Computed values

[DFT (r2SCAN)] orthorhombic Pd2Mg(210) [#62]: specific surface energy = 1.4 J/m2
[DFT (r2SCAN)] rhombohedral Ga2Co5Mn [#166]: mean atomic volume = 12 Å^3/atom
[HSE06 with spin-orbit coupling] cubic ordered Ge0.125Si0.875 [#215]: bandgap calculated using HSE06 with SOC = 0.93 eV, energy separation between the VBM and the split-off band in HSE06 = 0.091 eV, VBM spin splitting (HSE06) = 0.000 meV, conduction-band-edge spin splitting calculated with HSE06 = 0.000 meV, HSE06 linear spin-splitting constant α_CBM = 0.00 eV Å, proportion of Rashba-type spin texture at the CB edge calculated with HSE06 = 0.00 %
[r2SCAN+rVV10] orthorhombic V2O5 [#62]: formation energy = -2.5 eV/atom; vs lab value: V2O5 (Pmmn): formation enthalpy -1551 kJ/mol (powder, 298 K, standard enthalpy quoted from the CRC Handbook)
[DFT (r2SCAN)] triclinic Cr2Rb2O7 [#2]: mean atomic volume = 18 Å^3/atom; vs lab value: volume 17.71 Å³/atom (293 K, diffraction)
[r2SCAN+U] cubic TiMnSr2O6 [#225]: density = 5.44 g/cm^3
[hybrid DFT (HSE06)] sarabauite (CaSb10O10S6): computed bandgap = 2.5 eV
[hybrid DFT (HSE06)] monoclinic GdTl3I6 [#5]: computed bandgap = 3.6 eV